Simulation summary

trigonal ordered Mg₀.₅Zn₀.₅Te in P3m1, +2% biaxial strain parallel to (0001), zero out-of-plane strain | HSE | calculated smallest direct gap 1.936 eV
cubic Gd₃Co₃C in Fd3̄m | PBE+U | formation energy -0.1 eV per atom
trigonal ordered Sn₀.₃₁₂₅Ge₀.₄₃₇₅Si₀.₂₅ in P3m1 | GGA-PBEsol | lattice constant a 4.140 Å | lattice constant c 27.44 Å | density 4.949 g/cm³ | mean distance to the nearest neighbour 2.495 Å | shortest distance from Si to its first shell of neighbours 2.403 Å | longest distance from Si to its first shell of neighbours 2.610 Å
trigonal MnCl₂ in P3̄m1 | rev-vdW-DF2 (remark: not the ground state) | volume 22 Å³ per atom
monoclinic InGa₂AlO₆ in Cm, (010) biaxial strain, ε = +1% | GGA-PBE | energy relative to the unstrained cell 1.854 meV/atom | mean in-plane stress, positive in tension 2.807 GPa
zinc-blende SiGe in F-43m | HSE | calculated smallest direct gap 2.158 eV
monoclinic CoNi₃Si₄ in Pm | r²SCAN | density of states within about 0.2 eV of the Fermi level 0.273 states/eV per atom
rhombohedral PdNiGe₄ in R3̄m | PET-OMat-S (machine-learned potential) | lowest optical phonon at the zone centre (negative if imaginary) 53.10 cm⁻¹
trigonal SnSi₅C₆ in P3m1, under uniaxial strain of +2.4% in the [0001] direction | LDA | mean electron effective mass 0.44 electron masses
orthorhombic Sr₂CdP₂ in Ibam, in the Sr₂ZnP₂ lattice | HSE | calculated band gap 1.4 eV
tetragonal ordered In₀.₅Ga₀.₅Se in P4/mmm | r²SCAN | formation energy -0.5 eV per atom
orthorhombic W₂C in Pnnm | r²SCAN+SOC | density of states within about 0.2 eV of the Fermi level 0.469 states/eV per atom | energy relative to the Pbcn structure 4.75 meV/atom
ZrTi2Nb2N5 in R3m | AM05 (remark: doubtful: it includes the strain energy of another functional's geometry) | formation energy -1.7 eV per atom
rhombohedral Zn₂AsI in R3m, (0001) biaxial strain, ε = +2% | WC | volume 27 Å³ per atom
Ga6AlP2As5 in Cm | GFN1-xTB (tight binding) (remark: without LO-TO splitting) | highest zone-center phonon frequency 385 cm⁻¹
Heusler MgNi2In in Fm-3m | LDA | calculated band gap 0.0 eV
tetragonal SrPbHf₂O₆ in P4/mmm, in the SrPbTi₂O₆ lattice | r²SCAN (remark: doubtful) | mean electron effective mass 0.80 electron masses
trigonal RbAu₃PI in P3m1 | GW (G0W0@PBE) | calculated band gap 0.3 eV
orthorhombic SnSi₂O₆ in C222, (001) biaxial strain, ε = +4.5% | PET-OMat-S (machine-learned potential) | volume 17 Å³ per atom
orthorhombic InSbSeTe₂ in Imm2 | GGA-PBEsol | formation energy -0.1 eV per atom
cubic perovskite CsPbF₃, (001) biaxial strain, ε = -0.75% | MACE-MPA-0 (machine-learned potential) (remark: without LO-TO splitting) | highest zone-center phonon frequency 157 cm⁻¹
Pb2ZrGeN4 in Cm, -3% biaxial strain in the (100) plane | LDA | mean electron effective mass 0.43 electron masses
rhombohedral NiO in R3̄m | PW91+U | largest spin moment on one atom 1.739 μB [observed: ordered moment = 1.94 μB (for Ni, 2 K, neutron powder diffraction)]
orthorhombic AlB₃N₄ in Imm2, 1 GPa | r²SCAN (remark: doubtful) | hole mass (harmonic mean over directions) 1.133 m_e